{"formula": "TiPtSi", "sg": "F-43m", "case": "+1% biaxial strain in the (001) plane", "xc": "HSE06", "calculated smallest direct gap [eV]": 2.571}
{"formula": "Ga₂S₃", "sg": "R3̄c", "xc": "evGW@r2SCAN", "calculated smallest direct gap [eV]": 2.012, "experimental value": "Ga2S3 (monoclinic, Cc): band gap = 3.05 eV (single crystal, 300 K, thermoreflectance)"}
{"formula": "Sb₂O₅", "sg": "Fdd2", "xc": "CAM-B3LYP+SOC", "calculated smallest direct gap [eV]": 5.809}
{"formula": "Sn₃O₄", "sg": "P2₁/c", "xc": "LDA", "calculated smallest direct gap [eV]": 2.087}
{"formula": "NaS", "sg": "R3m", "xc": "HSE06", "calculated smallest direct gap [eV]": 2.260}
{"formula": "LiCsS", "sg": "P6̄m2", "xc": "DD-PBE0", "calculated smallest direct gap [eV]": 3.953}
{"formula": "palmierite-type Nb₂Ba₃O₈", "xc": "DD-r2SCANH+SOC", "calculated smallest direct gap [eV]": 7.593}
{"formula": "GaAlIn₄P₄Sb₂", "sg": "P1", "xc": "rev-vdW-DF2", "remark": "doubtful: the gap is so narrow that the bands may be crossed or inverted", "calculated smallest direct gap [eV]": 0.046}
{"formula": "ordered Na₀.₅Li₁.₅Te", "sg": "P4̄m2", "xc": "r2SCAN", "calculated smallest direct gap [eV]": 3.049}
{"formula": "KCuCl2", "sg": "I-42d", "case": "+0.75% biaxial strain in the (001) plane", "xc": "HSE06", "calculated smallest direct gap [eV]": 3.019}
{"formula": "Mg₄KAs₃", "sg": "P4/mmm", "xc": "HSE06", "calculated smallest direct gap [eV]": 1.823}
{"formula": "BiSeO", "sg": "I4/mmm", "case": "uniaxial [001] strain of +1%", "xc": "r2SCAN0", "calculated smallest direct gap [eV]": 2.099}